formula	space group	system	functional	remark	result	expt.
In6P5Sb	Cm	-1% uniaxial strain along [100]	GFN1-xTB (tight binding)	-	volume per atom 27.6 Å3/atom	-
Ca$_2$ZrSnO$_6$	P4/mmm, no. 123	-	GW (G0W0 from PBE)	-	computed band gap 4.06 eV	-
InAlO$_3$	R32, no. 155	(10$\bar{1}$0)-plane biaxial strain: +2%, cell clamped out of plane	DFT (PBEsol)	-	computed band gap 2.24 eV	-
ZrSSe	-	2D sheet	r2SCAN meta-GGA	-	mean nearest-neighbour distance 2.603 angstrom; distance between the outermost atomic planes 3.179 angstrom; lattice parameter a 3.754 angstrom; length of lattice vector b 6.490 angstrom; average of the 6 shortest interatomic distances from the Zr site 2.634 angstrom	-
ZrTiGe2Si2	F222	+1.5% biaxial strain in the (001) plane	rSCAN	-	D(E) averaged from about 0.2 eV below to about 0.2 eV above E$_F$ 0.333 states/eV per atom	-
alpha-sodium cobalt oxide	-	-	DFT (PBEsol)	doubtful	static relative permittivity 11.0	-
InGaO$_3$	R3c, no. 161	-	HSE06@PBE	-	computed lowest direct band-gap energy E$_{dir}$ 3.041 eV	InGaO3 (β-Ga2O3 type, C2/m): band gap 3.3 eV (approximate)
La$_2$Ru$_6$InSi$_3$	Pmm2, no. 25	[001] axis strained uniaxially by -3%	DFT (PBEsol)	doubtful	longest La–neighbour distance in the first coordination sphere 3.764 angstrom	-
VPt2Se4Te2	C2/m	+1.6% uniaxial strain along [010]	PBE+D3(BJ)	-	D(E) averaged from about 0.2 eV below to about 0.2 eV above E$_F$ 0.564 states/eV per atom; spin polarization near the Fermi level 61.08 %; largest atomic spin magnetic moment 1.547 μB; energy relative to the unstrained structure 1.402 meV/atom; longitudinal stress in uniaxial tension (+) or compression (−) 1.288 GPa	-
Cu2O	Pn-3m	-	SevenNet-0+D3(BJ) (machine-learned potential)	-	volume per atom 12.6 Å3/atom	volume 12.96 Å³/atom (diffraction)
Cu3Au3Sn2	P-6m2	-	PW91	-	D(E) averaged from about 0.2 eV below to about 0.2 eV above E$_F$ 0.268 states/eV per atom	-
Pt$_3$Cd$_3$Sn$_2$	Pmm2, no. 25	biaxially strained by +3% in the (001) plane	DFT (PBE)	-	longest Pt–neighbour distance in the first coordination sphere 3.083 angstrom	-